r2SCAN run on PdSr2H5 in I4mm finished: density = 4.60 g/cm³, energy above the convex hull of competing phases = 81 meV per atom, cohesive energy per atom = 2.95 eV/atom, Fermi-level density of states = 0.24 per eV per atom
r2SCAN run on plumbous oxide in P21/c finished: electronic dielectric permittivity ε_el (r2SCAN meta-GGA) = 6.22
PBEsol run on Mo6LiS8 in R-3 finished: E_form = -0.85 eV/atom
r2SCAN run on YHO in P42/mmc finished: mean atomic volume = 12.3 Å^3/atom
r2SCAN+rVV10 run on alpha-Zn2BaP2 finished: mean atomic volume = 20.9 Å^3/atom [experiment: Zn2BaP2 (I4/mmm): volume 21.37 Å³/atom (diffraction)]
r2SCAN, harmonic run on BiCe2N2 in I4/mmm, element: Bi finished: lowest Γ-point optical phonon frequency (r2SCAN, negative if imaginary) = 54 cm-1, largest vibrational wavenumber at the Brillouin-zone centre (r2SCAN, LO shift omitted) = 503 cm-1, minimum r2SCAN phonon frequency at cell-doubling zone-boundary points (negative if imaginary) = 31 cm-1, softest unstable phonon frequency calculated with the r2SCAN functional (negative, or 0 if there is none) = -26 cm-1, highest phonon frequency calculated with r2SCAN = 625 cm-1
r2SCAN+rVV10 run on Cs2S in P-3m1 finished: net magnetic moment μ = 0.00 μ_B/atom
r2SCAN run on Cd2LiNa in P4/mmm finished: density = 4.91 g/cm³, cohesive energy per atom = 1.34 eV/atom, Fermi-level density of states = 0.343 per eV per atom
isotropic Eliashberg theory in PBEsol run on Al2CaSrGe2 in P-6m2 finished: superconducting T_c within the isotropic approximation to Eliashberg theory = 0.6 K
HSE06 run on ReNaKH9 in P-62m finished: theoretical smallest valence-to-conduction band separation at the same k-point = 6.52 eV
r2SCAN run on Pd2Li3 in R-3m finished: ρ_ph(300 K) along the most conductive axis = 2.50 μΩ·cm, resistivity anisotropy ρ_max/ρ_min = 6.62, phonon-limited resistivity at 77 K from the Ziman formula (r2SCAN) = 0.46 μΩ·cm, temperature coefficient of the phonon-limited resistivity at 300 K in r2SCAN = 0.391 % per K, electron transport lifetime τ_tr at 300 K (Drude model, r2SCAN) = 38.2 fs, unscreened plasma frequency ω_p from the r²SCAN functional = 6.07 eV
r2SCAN run on Sn2ZrHf3C2 in P3m1 finished: E_form = -0.85 eV/atom
HSE06+D3 run on ScBaO2F in P4/mmm finished: E_form = -3.67 eV/atom
PBE run on V2TiC in I4/mmm finished: density = 5.40 g/cm³, energy above the convex hull of competing phases = 81 meV per atom, cohesive energy per atom = 6.34 eV/atom, Fermi-level density of states = 1.08 per eV per atom
r2SCAN run on KGeIO6 in P312 finished: E_form = -1.16 eV/atom
r2SCAN run on Si7BC7N in R3m finished: mean atomic volume = 9.9 Å^3/atom
r2SCAN+rVV10 run on SrSO4 in P21/c finished: net magnetic moment μ = 0.00 μ_B/atom
r2SCAN run on In37ZnCdRh5 in P4, wavelength: 633, thickness: 10 finished: smallest principal plasma frequency ħω_p = 2.39 eV, ω_p,mid/ω_p,max (principal values) = 1, reflectivity R(λ = 633 nm) = 71 %, plasmonic figure of merit −ε′/ε″ at 633 nm = 0.63, L* = 87, redness (a*) = 0.00
r2SCAN run on Ta3Pb2KO10 in P4/mmm finished: net magnetic moment μ = 0.00 μ_B/atom
r2SCAN run on RbNaTa2O6 in Amm2 finished: E_form = -2.85 eV/atom
r2SCAN run on copper diphosphide in Pa-3 finished: mean atomic volume = 15.0 Å^3/atom [experiment: CuP2 (P21/c): volume 16.14 Å³/atom (diffraction)]
PBEsol run on VCaB4 in P6/mmm finished: density = 3.92 g/cm³, Fermi-level density of states = 0.41 per eV per atom
r2SCAN+rVV10 run on AgSrP in P63/mmc finished: electron density-of-states effective mass = 2.143 m0, smallest principal value of the conduction-band effective mass tensor = 0.40 m0, largest principal value of the conduction-band effective mass tensor = 1.917 m0, CB to CB+1 separation ΔE at the CBM k-point = 0.11 eV, valence-band DOS effective mass = 0.392 m0, smallest principal effective mass of holes = 0.14 m0
HSE06 run on V2Tl2K2O7 in P-3m1 finished: theoretical band gap = 3.17 eV